{"formula": "InAs", "sg": "P63/mmc", "xc": "PBE", "ρ [g/cm3]": 6.524, "average nearest-neighbor distance ⟨d_NN⟩ [angstrom]": 2.892, "cell parameter a [angstrom]": 4.028, "cell length c [angstrom]": 6.873, "shortest In nearest-neighbor distance [angstrom]": 2.892, "measured": "InAs (zincblende, F-43m): density = 5.667 g/cm³"}
{"formula": "silica", "sg": "#141", "xc": "SevenNet-0 (machine-learned potential)", "formation energy from the elements [eV/atom]": -2.58, "measured": "SiO2 (phase not stated): formation enthalpy = -217.7 kcal/mol (298 K, crystalline)"}
{"formula": "HfGa", "sg": "#187", "xc": "PBE", "atomic volume [Å^3/atom]": 19.6, "measured": "HfGa (Pbcm): volume = 18.35 Å³/atom (diffraction)"}
{"formula": "CdMnSeTe", "sg": "#8", "xc": "SevenNet-l3i5 (machine-learned potential)", "remark": "without LO-TO splitting", "maximum zone-center phonon frequency (no LO-TO splitting) [cm⁻¹]": 190}
{"formula": "antifluorite Rb2S", "sg": "Fm-3m", "case": "at 1.5 GPa", "xc": "PBE", "atomic volume [Å^3/atom]": 37.0, "measured": "Rb2S (Fm-3m) at ambient pressure: volume = 37.31 Å³/atom (diffraction)"}
{"formula": "Mo2SSe3", "sg": "#156", "xc": "GW (G0W0@PBE)", "calculated direct gap E_g,dir [eV]": 1.595}
{"formula": "tetragonal Ruddlesden-Popper Sr3Hf2O7", "case": "at 5 GPa", "xc": "PBEsol", "calculated E_gap [eV]": 3.61}
{"formula": "Hf2N2FBr", "case": "sheet", "xc": "PBE", "remark": "doubtful", "electron affinity χ [eV]": 3.97}
{"formula": "Al3BSb2As2", "sg": "#25", "xc": "PBE+D3", "atomic volume [Å^3/atom]": 23.7}
{"formula": "Ge5Si7", "sg": "#156", "case": "-1% biaxial strain in the (10-10) plane", "xc": "PBE", "cell length c [angstrom]": 19.28, "ρ [g/cm3]": 3.625, "average nearest-neighbor distance ⟨d_NN⟩ [angstrom]": 2.386, "shortest center-to-vertex distance in the Si coordination polyhedron [angstrom]": 2.363, "longest Si–neighbour distance in the first coordination sphere [angstrom]": 2.418, "strain perpendicular to the (10-10) plane [%]": 0.423}
{"formula": "NiMn2Zn", "sg": "#123", "xc": "MACE-MPA-0 (machine-learned potential)", "G_Hill [GPa]": 47.03, "Hill-averaged Young's modulus [GPa]": 126.0, "C11 [GPa]": 227.1, "C12 [GPa]": 32.51, "C13 [GPa]": 131.0, "C33 [GPa]": 150.9}
{"formula": "W4SeS7", "sg": "#160", "case": "-0.5% biaxial strain in the (0001) plane", "xc": "PBE+D3(BJ)", "cell parameter a [angstrom]": 6.312, "cell length c [angstrom]": 18.34, "ρ [g/cm3]": 8.177, "average nearest-neighbor distance ⟨d_NN⟩ [angstrom]": 2.415, "shortest center-to-vertex distance in the W coordination polyhedron [angstrom]": 2.404, "longest W–neighbour distance in the first coordination sphere [angstrom]": 2.528}
{"formula": "Au2CuSn", "sg": "#187", "xc": "PBE", "atomic volume [Å^3/atom]": 20.4}
{"formula": "Cs4MnAs2Cl12", "sg": "#166", "case": "-0.75% uniaxial strain along [1-100]", "xc": "PET-OMat-S+D3(BJ) (machine-learned potential)", "E_strained − E_unstrained [meV/atom]": 0.133, "applied uniaxial stress (σ > 0 for tension) [GPa]": -0.199}
{"formula": "Co3Ge2", "sg": "#187", "case": "-0.75% uniaxial strain along [0001]", "xc": "PBEsol", "atomic volume [Å^3/atom]": 12.5}
{"formula": "SnNiPF", "sg": "#123", "xc": "LDA (VWN)", "magnetic moment per atom [Bohr magnetons per atom]": 0.18}